ordered In0.75Ga0.25S (space group I-42m, No. 121) by GGA-PBEsol (remark: without LO-TO splitting) → highest phonon wavenumber at q = 0 (without LO–TO splitting) 351 cm-1
CoCl2 (space group C2/m, No. 12) by r²SCAN (remark: not the ground state) → computed VBM–CBM gap 1.43 eV; vs measured: CoCl2 (R-3m): optical gap = 3.35 eV (single crystal, charge-transfer absorption edge)
SiO2 (space group P3_121, No. 152), biaxially strained by +2.4% in the (0001) plane by LDA → wavenumber of the lowest-lying optical phonon at the Brillouin zone centre (negative if imaginary) 116.4 cm-1, average high-frequency dielectric constant 2.469, n_avg (long-wavelength limit, mean over directions) 1.571, extraordinary minus ordinary refractive index 0.002; vs measured: unstrained SiO2 (quartz, P3121): refractive index = 1.54 (at 633 nm), size of the birefringence = 0.00906 (single crystal, at 632.8 nm); unstrained SiO2 (α-quartz, P3121): electronic permittivity = 2.4
chalcopyrite MgSiN2, under 2.5 GPa pressure by GGA-PBE → ε(0) 8.9; vs measured: MgSiN2 (Pna21) at ambient pressure: static permittivity = 10 (powder)
Ga3In2PAs4 (space group R3m) by PET-OMat-S (machine-learned potential) → ΔHf -0.26 eV per atom
AlGa2InO6 (space group R3, No. 146), ε_[1-100] = -3%, uniaxial by MACE-MPA-0 (machine-learned potential) → strain energy 7.458 meV per atom, σ (uniaxial, tension positive) -7.776 GPa
TiMo (space group R-3m) by LAK (remark: doubtful: it includes the strain energy of another functional's geometry) → ΔHf 0.29 eV per atom
BiSbO4 (space group Cmmm, No. 65) by r²SCAN (remark: doubtful) → effective mass of electrons 0.66 m_e